Calculated properties

formula; symmetry; case; method; remark; result; observed
Pt₂Al₃; P-3m1; -; LDA; -; density of states within about 0.2 eV of the Fermi level 0.173 states/eV per atom; -
SrMgGe₄; P6/mmm; -; r2SCAN; doubtful; density of states within about 0.2 eV of the Fermi level 0.346 states/eV per atom; -
CaTcF₆; P312; -; WC; doubtful: the average over energy may be far from the value at the Fermi level itself, and can even change the other way; density of states within about 0.2 eV of the Fermi level 2.011 states/eV per atom; -
Ta₃Zn; Pm-3n; on the lattice of Ta3Au; r2SCAN; doubtful; density of states within about 0.2 eV of the Fermi level 1.277 states/eV per atom; -
Hf2Sn; I4/mmm; +3% biaxial strain in the (001) plane; LDA; doubtful: the average over energy may be far from the value at the Fermi level itself, and can even change the other way; density of states within about 0.2 eV of the Fermi level 0.586 states/eV per atom; -
TiCoSi; P-62m; -4.5% biaxial strain in the (10-10) plane; LDA; -; density of states within about 0.2 eV of the Fermi level 0.827 states/eV per atom; -
Ni₄CuIn₅; P3m1; -; r2SCAN; -; density of states within about 0.2 eV of the Fermi level 0.557 states/eV per atom; -
Y₃IrZn₂; P4/mmm; -; PBEsol+SOC; -; density of states within about 0.2 eV of the Fermi level 0.731 states/eV per atom; -
Y₂Fe₂In; Cmmm; -0.8% biaxial strain in the (010) plane; PBEsol; -; "density of states within about 0.2 eV of the Fermi level 0.965 states/eV per atom; energy relative to the unstrained cell 1.282 meV/atom; mean in-plane stress, positive in tension -1.232 GPa"; -
Mn₂RuAuSb₂; P-4m2; +3% uniaxial strain along [110]; rMS-RPBEl; -; "density of states within about 0.2 eV of the Fermi level 0.574 states/eV per atom; spin polarisation near the Fermi level 14.68 %; largest spin moment on one atom 3.979 μB; energy relative to the unstrained cell 3.070 meV/atom; uniaxial stress, positive in tension 1.569 GPa"; -
ordered In₁.₅Al₀.₅NAs; Pm; -; LAK; -; density of states within about 0.2 eV of the Fermi level 0.043 states/eV per atom; -
ZrRuCoGa; F-43m; -; PBEsol; -; "density of states within about 0.2 eV of the Fermi level 0.147 states/eV per atom; shear modulus (Hill average) 89.39 GPa; Young's modulus (Hill average) 233.4 GPa; elastic constant C11 315.7 GPa; elastic constant C12 142.5 GPa; elastic constant C44 91.32 GPa"; -
YGa3; Pm-3m; -3% biaxial strain in the (001) plane, other dimensions held; LAK; -; density of states within about 0.2 eV of the Fermi level 0.387 states/eV per atom; -
YHg₂Ga₂; I4/mmm; on the lattice of YZn2Ga2; PBEsol; -; density of states within about 0.2 eV of the Fermi level 0.252 states/eV per atom; -
RuGe₂; P4/mmm; on the lattice of RuSi2; HSE06; -; density of states within about 0.2 eV of the Fermi level 0.125 states/eV per atom; -
CoSn₄; Ccce; on the lattice of AuSn4; PBEsol; -; density of states within about 0.2 eV of the Fermi level 0.584 states/eV per atom; -
Fe₃Si; Fm-3m; +1.2% uniaxial strain along [001]; PBEsol; -; "density of states within about 0.2 eV of the Fermi level 0.902 states/eV per atom; mean Fermi velocity 2.108 10⁵ m/s; spin polarisation near the Fermi level 12.43 %; largest spin moment on one atom 2.488 μB; energy relative to the unstrained cell 0.802 meV/atom; uniaxial stress, positive in tension 2.032 GPa"; unstrained Fe3Si (Fm-3m): ordered moment 2.4 μB (for Fe)
RuCo2PdNi4; P-4m2; -; PBEsol; -; "density of states within about 0.2 eV of the Fermi level 1.539 states/eV per atom; spin polarisation near the Fermi level -25.36 %; largest spin moment on one atom 1.408 μB; magnetocrystalline anisotropy (positive for an easy axis) -0.058 meV/atom; magnetocrystalline anisotropy per volume (positive for an easy axis) -0.827 MJ/m³; orbital moment of the most magnetic element 0.067 μB"; -
WIn₂OF₅; I4mm; -; r2SCAN+rVV10; -; density of states within about 0.2 eV of the Fermi level 0.607 states/eV per atom; -
Au2CuIn2; C2/m; -; r2SCAN; doubtful: it relaxed to a cell whose proportions differ from the given one's by over 8%; density of states within about 0.2 eV of the Fermi level 0.299 states/eV per atom; -
ZrTe3; P4/nmm; -; MS2; doubtful; density of states within about 0.2 eV of the Fermi level 0.661 states/eV per atom; -
ordered Ba₀.₅Sr₀.₅HgSb; P-3m1; at 4 GPa; PBEsol; -; density of states within about 0.2 eV of the Fermi level 0.331 states/eV per atom; -
Nb4Ta3Mo2; P-3m1; at 2 GPa; HSE06; doubtful; density of states within about 0.2 eV of the Fermi level 0.852 states/eV per atom; -
PtPd₅As; P4/mmm; -0.75% biaxial strain in the (001) plane; r2SCAN; -; "density of states within about 0.2 eV of the Fermi level 0.593 states/eV per atom; energy relative to the unstrained cell 1.286 meV/atom; mean in-plane stress, positive in tension -1.674 GPa"; -